Computed values

wolframite InTaO4 (P2/c, #13) by DFT-LDA → atomic volume 11.8 Å3/atom; vs measured: volume 11.98 Å³/atom (diffraction)
Sr2Si5N8 (Pmn2_1, #31) by revPBE → formation energy from the elements -1.01 eV per atom
Rb4Ge(P2Se6)2 (Pca21) by RPBE (remark: it relaxed far from the starting structure) → formation energy from the elements -0.54 eV per atom
thenardite-type Cd2SiO4 by r2SCAN meta-GGA → formation energy from the elements -2.07 eV per atom
CoPS3 (C2/m, #12) by PBE+D3 → speed of sound for longitudinal waves 4.71 km/s, S-wave velocity V_S 2.66 km/s, θ_D 299 K
MoPt2-type VPt2 by r²SCAN+rVV10, corrected for spin-orbit coupling → formation energy from the elements -0.60 eV per atom; vs measured: formation enthalpy -111.6 kJ/mol (direct synthesis calorimetry at 1473 K)
BaSnS2 (P21/c) by HSE06 hybrid DFT → computed energy band gap 2.23 eV; vs measured: band gap 2.4 eV (monoclinic)
Na2ZnSn2S6 (Fdd2, #43) by OFR2 → atomic volume 24.9 Å3/atom; vs measured: volume 25.28 Å³/atom (293 K, diffraction)
LiInS2 (Pna2_1, #33) by r2SCAN meta-GGA → computed E_g (direct) 2.74 eV; vs measured: band gap 3.57 eV (orthorhombic, direct)
Na2W2O7 (Cmce) by PBE+D3 (remark: D3 may have made this false) → unit-cell edge length a 7.255 angstrom, b-axis length 12.026 angstrom, cell length c 14.820 angstrom; vs measured: a = 7.216, b = 11.899, c = 14.716 Å (diffraction, on the paper's own axes)
ilmenite CoTiO3, geometry optimized at the r²SCAN+U level by G0W0@r²SCAN → computed energy band gap 2.48 eV; vs measured: band gap 2.2 eV
Li3N (P6/mmm, #191) by RPBE → atomic volume 11.5 Å3/atom; vs measured: volume 11.36 Å³/atom (diffraction)
CeNi2Al3 (P6/mmm, #191) by optB88-vdW → unit-cell edge length a 5.293 angstrom, cell length c 4.029 angstrom; vs measured: a = 5.28, c = 4.04 Å (CaCu5 type superstructure)
HoFeO3 (Pnma) by PBE0 (remark: of the electrons alone, at long wavelengths) → refractive index 2.22, refractive index anisotropy (Δn) 0.0522; vs measured: size of the birefringence 0.042 (orthorhombic perovskite, at 633 nm)
AlSb, geometry optimized at the r²SCAN+rVV10 level by HSE06 with spin-orbit coupling → computed E_g (direct) 2.09 eV; vs measured: smallest direct gap 2.3 eV
rock-salt NiO by DFT (PBEsol) → highest zone-centre mode frequency (LO/TO splitting included) 426 1/cm, wavenumber of the LO mode at the zone centre 426 1/cm; vs measured: zone-centre LO phonon 560 cm⁻¹ (298 K, black NiO, infrared)